{"formula": "rhombohedral Li8PtO6", "sg": "R-3, rhombohedral", "xc": "HSE06 hybrid DFT", "computed energy gap [eV]": 4.0}
{"formula": "monoclinic Ca2Zr3O8", "sg": "C2/m, monoclinic", "xc": "HSE06 hybrid DFT", "computed energy gap [eV]": 5.4}
{"formula": "MnFe2Ga3", "sg": "P4/mmm", "xc": "r2SCAN meta-GGA", "computed energy gap [eV]": 0.0}
{"formula": "chalcopyrite MgSiAs2", "case": "start: r²SCAN", "xc": "GW (G0W0 from r2SCAN)", "computed energy gap [eV]": 2.1, "measured": "optical gap = 1.83 eV (at an unstated temperature)"}
{"formula": "RbScTe2", "sg": "R-3m", "xc": "GW (G0W0 from r2SCAN)", "computed energy gap [eV]": 2.1}
{"formula": "orthorhombic Mg2GaSbN4", "sg": "Pmn21, orthorhombic", "xc": "HSE06 hybrid DFT", "computed energy gap [eV]": 2.6}
{"formula": "Ga2Si2O7", "sg": "P21/c", "xc": "G0W0 with spin-orbit coupling", "computed energy gap [eV]": 7.1}
{"formula": "beta-Y2Si2O7", "xc": "HSE06 hybrid DFT", "computed energy gap [eV]": 6.6}
{"formula": "cubic TiTaRu2", "sg": "Fm-3m, cubic", "xc": "r2SCAN meta-GGA", "computed energy gap [eV]": 0.0}
{"formula": "monoclinic K5SnAs3", "sg": "P21/c, monoclinic", "xc": "G0W0 with spin-orbit coupling", "computed energy gap [eV]": 1.6}
{"formula": "orthorhombic BaTe2O6", "sg": "Cmcm, orthorhombic", "xc": "DD-r2SCANH with spin-orbit coupling", "computed energy gap [eV]": 4.3}
{"formula": "CuPN2", "sg": "I-42d", "xc": "HSE06 hybrid DFT", "computed energy gap [eV]": 3.3}
{"formula": "monoclinic Ba(N3)Cl", "sg": "P21/m, monoclinic", "xc": "HSE06 hybrid DFT", "computed energy gap [eV]": 5.4}
{"formula": "monoclinic HgGa2Se3", "sg": "P21/m, monoclinic", "xc": "GW (G0W0 from HSE06)", "computed energy gap [eV]": 2.7}
{"formula": "monoclinic CsCrV2O7", "sg": "P2/c, monoclinic", "xc": "HSE06 hybrid DFT", "computed energy gap [eV]": 3.1}
{"formula": "tetragonal Pd2InO4", "sg": "I41/a, tetragonal", "xc": "HSE06 hybrid DFT", "computed energy gap [eV]": 0.0}
{"formula": "crednerite (CuMnO2)", "xc": "HSE06 hybrid DFT", "computed energy gap [eV]": 2.0}
{"formula": "triclinic K2GeSe3", "sg": "P-1, triclinic", "xc": "HSE06 hybrid DFT", "computed energy gap [eV]": 2.7}
{"formula": "tetragonal BaMn2As2", "sg": "I4/mmm, tetragonal", "xc": "HSE06 hybrid DFT", "computed energy gap [eV]": 1.1, "measured": "band gap = 0.86 eV (single crystal, infrared transmission)"}
{"formula": "rhombohedral Li3V5O8", "sg": "R-3m, rhombohedral", "xc": "r2SCAN meta-GGA", "computed energy gap [eV]": 0.0}
{"formula": "monoclinic Ca4Hf4O11", "sg": "Pm, monoclinic", "xc": "r2SCAN meta-GGA", "computed energy gap [eV]": 0.9}
{"formula": "β-Sr2CrO4", "xc": "r2SCAN+U", "computed energy gap [eV]": 2.0, "measured": "Sr2CrO4 (I4/mmm): band gap = 0.3 eV (film, in-plane optical conductivity)"}
{"formula": "Na4P2S6", "sg": "C2/m", "xc": "HSE06 hybrid DFT", "computed energy gap [eV]": 3.9}
{"formula": "orthorhombic Ag2GeO3", "sg": "P212121, orthorhombic", "xc": "DD-r2SCANH with spin-orbit coupling", "computed energy gap [eV]": 1.7, "measured": "Ag2GeO3 (phase not stated): band gap = 1.8 eV"}